Calculated properties

Crystal, Symmetry, System, Method, Remark, Result, observed
In2Te5 (diindium pentatelluride), I4/m, -, PBEsol, -, electron effective mass m* 0.30 mₑ, -
delta-tungsten mononitride, P-6m2, "(11-20) facet, 8.5 Å thick", PBEsol, -, electron work function 4.6 eV, WN (phase not stated): work function = 5 eV
SiGe3, R3m, -, HSE06@PBE, -, calculated energy band gap 0.8 eV, -
GaAl3P4, Cm, "(0 1 0) facet, 7.7 Å thick", PBE, -, VBM depth below vacuum 5.8 eV, -
W2Nb2S7Se, P3m1, "neutral W-on-Nb antisite defect (next to 6 S), vs. pure elements, 36 atoms/cell", PBE+D3(BJ), -, E_f 0.6 eV, -
Cd2SeTe, R3m, "As-for-Se substitution, site fraction 1/7", r²SCAN, doubtful: it includes the strain energy of another functional's geometry, substitution energy 2.0 eV, -
MoTa, Pm-3m, "(1 1 0) facet, 4.5 Å thick", EAM (force field), -, surface energy γ 2.1 J/m^2, -
wurtzite boron monophosphide, -, "Si-for-P substitution, site fraction 1/18", PBEsol, -, lattice parameter a 3.181 Å; c 5.291 Å; mean dopant–neighbour distance over the 4 closest atoms 2.013 Å; ΔV_atom/V_atom 0.327 %, -
AlSc5N6, P2/m, -, LDA, -, calculated E_gap (HOMO-LUMO) 0.000 eV, -
AgAuF4, Fmmm, "K substituting for Ag, 1 in 4", r²SCAN, -, lattice parameter a 8.158 Å; b 8.162 Å; c 10.88 Å; mean dopant–neighbour distance over the 8 closest atoms 2.636 Å; ΔV_atom/V_atom 3.363 %, -
half-Heusler LiCdAs, F-43m, -, PET-OMAD-S (machine-learned potential), -, Hill shear modulus 27.99 GPa; Young's modulus (Voigt–Reuss–Hill average) 70.27 GPa; elastic stiffness coefficient c11 78.59 GPa; elastic stiffness coefficient c12 32.55 GPa; elastic stiffness coefficient c44 31.89 GPa; Poisson's ratio (Hill) 0.256, -
Sn2Hf2Se3S5, Cm, -, PBE+D3(BJ), -, mean atomic volume 23 Å3/atom, -
MoTaGe2Si2, C2/m, "(1 0 0) facet, 12.2 Å thick", PBE, -, electron work function 4.1 eV, -
HfTi3Si8, C222, -, LDA, -, lattice parameter a 8.235 Å; b 8.543 Å; c 4.798 Å, -
ZrHf2S6, C2/m, "free-standing 2D crystal, 2-layer slab", PBE0@PBE, -, VBM depth below vacuum 7.2 eV, -
HfTiO4 (hafnium titanate), P-421m, "(1 0 0) facet, 7.1 Å thick", PBE, doubtful: it includes the strain energy of another functional's geometry, surface energy γ 1.0 J/m^2, -
ZnSiO3, R32, "B substituting for Si, 1 in 8", PBE, -, cell spin magnetic moment 0.999 Bohr magnetons; largest atomic spin magnetic moment 0.148 Bohr magnetons, -
CaS (calcium monosulfide), R-3m, "P-for-S substitution, +1.2% biaxial strain in the (111) plane, 1/16 doping", PET-OMat-S (machine-learned potential), -, substitution energy 2.9 eV, -
NiPdGe2, Pmn21, "(1 0 0) facet, 7.0 Å thick", PBEsol, -, surface energy γ 1.5 J/m^2, -
Cs2Tl2Cl3F3, R3m, -, PBEsol, -, enthalpy of formation -1.9 eV/atom, -
Sn6Hf2PS15, Cm, pair in the far arrangement, r²SCAN, -, closest separation of the P atom pair 6.208 Å, -
GaIn11La2Li2, Fmm2, -, PBEsol, -, mean nearest-neighbour (NN) distance of gallium for a coordination number of 12 3.186 Å, -
Ge (germanium), -, -, GFN1-xTB (tight binding), -, mean atomic volume 24 Å3/atom, "volume = 22.63 Å³/atom (298 K, diffraction)"
Sn3SiO8, C2/m, -, PBEsol, -, bulk modulus K 206 GPa, -